K2Mg(CO3)2 (R-3m): theory against experiment

Bulk modulus
- lab: 57 GPa (single crystal, synchrotron single-crystal XRD in a diamond-anvil cell)
- calculated, DFT-LDA: 74.2 GPa
- calculated, MS2, Reuss's bound, as under hydrostatic pressure: 51.3 GPa
- calculated, PBE0, Reuss's bound, as under hydrostatic pressure: 46.4 GPa
- calculated, HSE06+D3, Reuss's bound, as under hydrostatic pressure: 57.8 GPa
- calculated, r2SCAN+rVV10: 69.9 GPa
- calculated, DFT (PBE): 49.2 GPa
- calculated, HSE06 hybrid DFT: 55.4 GPa
- calculated, DFT (PBEsol): 58 GPa
- calculated, LAK: 73.4 GPa
- calculated, PBE0: 55.3 GPa
- calculated, revPBE+D3: 55.5 GPa
- calculated, optB86b-vdW, Reuss's bound, as under hydrostatic pressure: 54.4 GPa
- calculated, AM05, Reuss's bound, as under hydrostatic pressure: 40 GPa
- calculated, r2SCAN meta-GGA: 64.2 GPa

Lattice constant a
- lab: 5.154 Å (single crystal, synchrotron single-crystal XRD)
- lab: 5.155 Å (298 K, synchrotron powder XRD)
- calculated, r2SCANh: 5.139 Å
- calculated, AM05: 5.175 Å
- calculated, r2SCAN+D4: 5.144 Å
- calculated, DFT (PBEsol): 5.152 Å
- calculated, DFT (PBE): 5.206 Å
- calculated, DFT-LDA: 5.085 Å
- calculated, HSE06 hybrid DFT: 5.153 Å
- calculated, r2SCAN meta-GGA: 5.154 Å
- calculated, PBE0: 5.152 Å
- calculated, revTPSS: 5.176 Å
- calculated, LAK: 5.143 Å
- calculated, RPBE: 5.278 Å
- calculated, r2SCAN+D3: 5.14 Å
- calculated, MS2: 5.142 Å

Lattice constant c
- lab: 17.31 Å (298 K, synchrotron powder XRD)
- lab: 17.288 Å (single crystal, synchrotron single-crystal XRD)
- calculated, r2SCAN meta-GGA: 17.17 Å
- calculated, HSE06+D3: 17.04 Å
- calculated, revPBE+D3: 17.4 Å
- calculated, AM05: 17.57 Å
- calculated, r2SCAN+rVV10: 16.9 Å
- calculated, r2SCAN+D3: 16.98 Å
- calculated, DFT (PBE): 17.84 Å
- calculated, MS2: 17.36 Å
- calculated, DFT (PBEsol): 17.22 Å
- calculated, BLYP: 18.16 Å
- calculated, PBE0: 17.59 Å
- calculated, DFT-LDA: 16.56 Å
- calculated, HSE06 hybrid DFT: 17.55 Å
- calculated, HSEsol: 17.18 Å

Density
- lab: 2.671 g/cm³ (single crystal)
- calculated, r2SCAN+rVV10: 2.86 g/cm³
- calculated, HSE06 hybrid DFT: 2.74 g/cm³
- calculated, r2SCAN meta-GGA: 2.8 g/cm³
- calculated, optB86b-vdW: 2.8 g/cm³
- calculated, PBE0: 2.74 g/cm³
- calculated, HSE06+D3: 2.86 g/cm³
- calculated, DFT (PBEsol): 2.806 g/cm³